DFT results

r²SCAN gives SnSi<sub>2</sub> in P3m1 (+2.4% isotropic strain within the (0001) plane) a cell volume per atom of 25.7 Å³/atom.

r2SCAN+SOC predicts that ScYCa<sub>4</sub>Te<sub>6</sub> in C2/m has a cell volume per atom of 30.3 Å³/atom.

PBEsol gives Hg<sub>5</sub>S<sub>4</sub>Te in I-4m2 a cell volume per atom of 27.0 Å³/atom.

LDA gives Al<sub>5</sub>PtRu<sub>4</sub> in P4/mmm a cell volume per atom of 13.1 Å³/atom.

PBEsol gives SnSi<sub>11</sub> in Pmm2 a cell volume per atom of 21.1 Å³/atom.

PET-MAD-S 1.6 (machine-learned potential) gives SnSi<sub>4</sub>Ge<sub>2</sub>C<sub>3</sub> in Cm a cell volume per atom of 15.0 Å³/atom.

r²SCAN gives SnCe<sub>3</sub>O<sub>8</sub> in Pm-3m a cell volume per atom of 12.9 Å³/atom.

r2SCAN+SOC predicts that antiperovskite Sc3InN in Pm-3m has a cell volume per atom of 17.7 Å³/atom. In experiments on Sc3InN (Pm-3m), the volume is 17.60 Å³/atom (diffraction).